Computed values

crystal, symmetry, case, method, remark, highest optical phonon frequency at Γ [1/cm], measured
stannic sulfide, #227, +0.5% biaxial strain in the (001) plane, DFT-PBE, without LO-TO splitting, 303, "unstrained SnS2 (P-3m1): highest zone-centre phonon 339 cm⁻¹ (single crystal, room-temperature far-infrared reflectivity)"
zinc-blende gallium bismide, #216, -, PET-OMat-S (machine-learned potential), without LO-TO splitting, 171, -
ordered Si0.5Ge0.5, #156, -, Tersoff (force field), without LO-TO splitting, 504, "Si0.5Ge0.5 (diamond-type random alloy, Fd-3m): highest zone-centre phonon 490 cm⁻¹ (film, 300 K, Raman scattering)"
ordered AlAs0.5Sb0.5, #115, -, DFT-PBE, without LO-TO splitting, 349, -
CaCuH3, #221, -, DFT-PBE, without LO-TO splitting, 1156, -
hafnium dioxide, #137, -, DFT-PBEsol, without LO-TO splitting, 674, "HfO2 (monoclinic, P21/c): highest zone-centre phonon 774 cm⁻¹ (highest Raman-active mode, Raman spectroscopy)"
AuCNS, #186, -, DFT-PBEsol, without LO-TO splitting, 2189, -
LaScSi2O7, #5, -, DFT-PBE, without LO-TO splitting, 930, -
YHf2Zr, Pmm2, +1.2% uniaxial strain along [001], DFT-PBEsol, without LO-TO splitting, 172, -
BeS2, #66, +1.5% biaxial strain in the (001) plane, DFT-PBEsol, without LO-TO splitting, 746, -
BaAlS2F, #123, -, PET-MAD-S 1.6 (machine-learned potential), without LO-TO splitting, 306, -
HfSe2, P21/c, +2% biaxial strain in the (100) plane, DFT-PBE, without LO-TO splitting, 228, -
Ag6BiSbO8, P2, -, MACE-MPA-0 (machine-learned potential), without LO-TO splitting, 546, -
Al4TeSe2S, #156, -0.75% biaxial strain in the (0001) plane, PBE+D3(BJ), without LO-TO splitting, 465, -
SrMgO2, #166, -, DFT (LDA), without LO-TO splitting, 501, -
ordered HgS0.6Se0.4, #166, -, MACE-MPA-0 (machine-learned potential), without LO-TO splitting, 202, -